First-principles data

Rb3Ta2AsS11 (Cc) | rVV10 | a-axis lattice constant: 14.661 Å | cell length b: 12.825 Å | unit-cell edge length c: 9.624 Å | crystallographic angle β: 99.78 °
orthorhombic TlHgCl₃ (#62) | HSEsol | a-axis lattice constant: 9.194 Å | cell length b: 4.317 Å | unit-cell edge length c: 13.924 Å; vs experiment: a = 9.16, b = 4.355, c = 14.04 Å (powder X-ray diffraction, on the paper's own axes)
epsilon-iron monosilicide | MS2 | a-axis lattice constant: 4.399 Å; vs experiment: a = 4.49 Å (B20, powder, mechanically alloyed, formed alongside B2 Fe(Al,Si))
tetragonal KAg₂PS₄ (#121) | r²SCANh | a-axis lattice constant: 6.633 Å | unit-cell edge length c: 8.248 Å; vs experiment: a = 6.598, c = 8.155 Å (single crystal, 293 K, single-crystal X-ray diffraction)
orthorhombic Cs₂CdGe₃S₈ (#19) | BLYP (remark: it relaxed far from the starting structure) | a-axis lattice constant: 7.751 Å | cell length b: 14.426 Å | unit-cell edge length c: 17.838 Å; vs experiment: a = 7.419, b = 12.51, c = 17.084 Å (293 K, diffraction, on the paper's own axes)
cubic dysprosium sesquioxide (#206) | HSE06 | a-axis lattice constant: 10.595 Å; vs experiment: a = 10.665 Å (cubic C-type (bixbyite))
Ti5Si3 (P63/mcm) | vdW-DF-cx | a-axis lattice constant: 7.424 Å | unit-cell edge length c: 5.079 Å; vs experiment: a = 7.47 Å (hP16)
rock-salt EuTe (Fm-3m) | optB86b-vdW | a-axis lattice constant: 6.455 Å; vs experiment: a = 6.6 Å (NaCl type, 298 K)
Gd4GaSbS9 (Aea2) | HSE06 | a-axis lattice constant: 13.582 Å | cell length b: 13.974 Å | unit-cell edge length c: 14.266 Å; vs experiment: a = 13.573, b = 13.896, c = 14.098 Å (293 K, diffraction, on the paper's own axes)
LiTi₂O₄ spinel | r²SCAN+rVV10 | a-axis lattice constant: 8.365 Å; vs experiment: a = 8.391 Å (diffraction)
L12 Fe₃Pt | r²SCAN+rVV10 | a-axis lattice constant: 3.732 Å; vs experiment: a = 3.72 Å
C14 Laves phase TiCr₂ | revPBE | a-axis lattice constant: 4.906 Å | unit-cell edge length c: 7.873 Å; vs experiment: a = 4.9 Å (hP12)